Computed values

- LiKS(100) surface in P4/nmm, 12.8 Å thick: GGA-PBEsol VBM depth below vacuum 4.10 eV
- lanthanum vanadite, (100) film, thickness of about 8 Å, with substitution of the outermost O by Se: r2SCAN meta-GGA VBM depth below vacuum 5.70 eV
- Ba2SeH2(10-11) surface in P-3m1, 10.4 Å thick: SCAN+rVV10 VBM depth below vacuum 3.14 eV
- KTlCu2Cl4 in I222, (010) surface, 7.4 Å film: GGA-PBEsol (remark: doubtful: the cells may differ in a second way, such as a distortion that only some of them made, so their differences needn't come from the stated change) VBM depth below vacuum 6.07 eV
- BaScAuS3 in P21/m, (010) surface, 3.9 Å film: HSE06 hybrid DFT VBM depth below vacuum 5.89 eV
- Sr2HfSnO6 in I4/m, (100) surface, 8.5 Å film: DFT-LDA VBM depth below vacuum 6.06 eV
- HBiSe2O6 in Cc, sheet, 1 layer: SCAN (remark: doubtful) VBM depth below vacuum 6.49 eV
- Ga3AlN2As2 in Cm, (010) surface, 7.1 Å film: r2SCAN meta-GGA VBM depth below vacuum 5.14 eV
- AgLaF4(101) surface in P4/mmm, 13.2 Å thick: GGA-PBEsol VBM depth below vacuum 6.07 eV
- TlLiSe2(110) surface in I-42d, 10.5 Å thick: vdW-DF3-opt1 VBM depth below vacuum 6.10 eV
- Bi2S2Te in R-3m, sheet, layer number N = 1: PBEsol+D3(BJ) VBM depth below vacuum 6.16 eV
- AcHO2(100) surface in P21/m, 13.0 Å thick: GGA-PBEsol VBM depth below vacuum 4.47 eV
- Sn2Pb3S3Se2(110) surface in I4mm, 11.8 Å thick: HISS VBM depth below vacuum 4.91 eV
- black orthorhombic cesium lead iodide(010) surface, 9.5 Å thick: TASK VBM depth below vacuum 6.05 eV [measured: CsPbI3 (orthorhombic perovskite, Pnma): ionisation energy 6.25 eV (film, UPS with fitted band onset)]
- HfLi2Na2O4(001) surface in C2/m, 18.4 Å thick: HSE06 hybrid DFT VBM depth below vacuum 5.07 eV
- TiHf3S3Se5 in Pm, sheet, layer number N = 1: vdW-DF-cx VBM depth below vacuum 5.70 eV